DFT results

DFT-PBE predicts that trigonal TaNa3Sb2O9 (space group P-3m1, no. 164) has a mean atomic volume of 12.8 Å³/atom.
vdW-DF-cx gives trigonal Se (space group P3221) a calculated VBM–CBM gap of 0.37 eV. In experiments on it, the band gap is 1.79 eV (hexagonal (grey, metallic), 300 K).
DFT-PBEsol gives GaAlAs2 (space group P3m1) (on the lattice of GaAlP2) a wavenumber of the lowest-lying optical phonon at the Brillouin zone centre (negative if imaginary) of 37.71 1/cm.
r2SCAN+rVV10 gives hexagonal cesium magnesium triiodide (space group P63/mmc, no. 194) an electron effective mass m* of 0.58 m₀.
MEAM (force field) gives hcp palladium (space group P63/mmc, no. 194) (+6.75% [1-100]/[0001] shear strain) (remark: without LO-TO splitting) a maximum zone-center phonon frequency (no LO-TO splitting) of 201 1/cm.
DFT-PBE predicts that rutile MnF2 (space group P42/mnm) has a largest atomic spin magnetic moment of 4.422 μ_B. Experiment gives it an ordered moment of 5 μB (rutile, for Mn).
DFT-PBEsol gives rhombohedral Cu3AgO2 (space group R-3m, no. 166) a ΔHf of -0.35 eV per atom.
rev-vdW-DF2 predicts that orthorhombic AlB7N8 (space group Pmm2, no. 25) has a ΔHf of -1.09 eV per atom.
DFT-PBEsol gives orthorhombic MgSb2O5 (space group Cmcm, no. 63) a ΔHf of -1.67 eV per atom.
DFT-PBE gives cubic Li7NaO4 (space group P-43m, no. 215) (+3% [110]/[001] shear strain) a mean nearest-neighbor separation of 2.019 angstrom, a minimum distance from Na to its nearest neighbors of 2.162 angstrom and a maximum first-shell bond length around sodium of 2.394 angstrom.
SevenNet-0 (machine-learned potential) predicts that FeMn2CSn (space group P4/mmm) has a Voigt–Reuss–Hill shear modulus of 50.66 GPa, a modulus of elasticity (Hill average) of 139.8 GPa, a C11 of 287.6 GPa, a C12 of 137.8 GPa, a C13 of 137.6 GPa and a C33 of 345.5 GPa.
PBE+U gives KMnF5 (space group Cmce) a mean atomic volume of 16.8 Å³/atom.
DFT-PBEsol gives tetragonal NbZrHf2O8 (space group P-4m2, no. 115) (+2.4% equibiaxial strain in (001), other strain components zero) a ΔE vs. the undeformed cell of 22.82 meV atom⁻¹ and a direction-averaged in-plane stress σip (positive for tension) of 13.94 GPa.
SCAN predicts that cubic PtSe (space group Fm-3m, no. 225) has a DOS within ~0.2 eV of EF of 0.469 states/eV per atom and an average band velocity magnitude at EF of 11.66 10⁵ m/s.
DFT-PBE gives Ba3SiSe (space group P3m1) (on the lattice of Sr3SiSe) (remark: without LO-TO splitting) a maximum zone-center phonon frequency (no LO-TO splitting) of 250 1/cm.
LAK predicts that tetragonal SnAl2PbO6 (space group I-42m, no. 121) (remark: doubtful) has a directionally averaged hole effective mass (harmonic mean) of 0.842 m₀.
DFT-r2SCAN predicts that tetragonal Sn2HfBa3O9 (space group P4/mmm, no. 123) has a ρ_calc of 7.554 g/cm³, a mean nearest-neighbor separation of 2.240 angstrom, a cell length a of 4.151 angstrom, a lattice parameter c of 12.40 angstrom and an avg. NN distance at the Sn site (4 neighbors) of 2.069 angstrom.
DFT-PBE predicts that a two-dimensional crystal of TaWS4 (lattice fixed to that of WVS4) has a DOS within ~0.2 eV of EF of 0.471 states/eV per atom.
r2SCAN+rVV10 gives hexagonal Fe6HfGe6 (space group P6/mmm, no. 191) (FM state) a DOS within ~0.4 eV of EF of 0.480 states/eV per atom, a degree of spin polarisation around EF of -14.23 % and a largest atomic spin magnetic moment of 2.382 μ_B. Experimentally, Fe6HfGe6 (P6/mmm) has an ordered moment of 1.9 μB (for Fe, powder neutron diffraction at low temperature).
DFT-PBEsol predicts that SrMnBi2 (space group I-4m2) has a net magnetization of 0.00 Bohr magnetons per atom.
MACE-MPA-0 (machine-learned potential) gives rhombohedral CrTaC2 (space group R-3m, no. 166) a wavenumber of the lowest-lying optical phonon at the Brillouin zone centre (negative if imaginary) of 54.07 1/cm.
PET-MAD-S 1.6 (machine-learned potential) predicts that tetragonal In4YN5 (space group I4/m, no. 87) (under biaxial strain of -0.75% in the (001) plane) has a ΔE vs. the undeformed cell of 1.440 meV atom⁻¹ and a direction-averaged in-plane stress σip (positive for tension) of -2.382 GPa.
DFT-PBEsol gives hexagonal NbInC2 (space group P63mc, no. 186) a mean atomic volume of 15.2 Å³/atom.
PBE+U gives SrNi2Bi2O8 (space group R-3) a net magnetization of 0.00 Bohr magnetons per atom.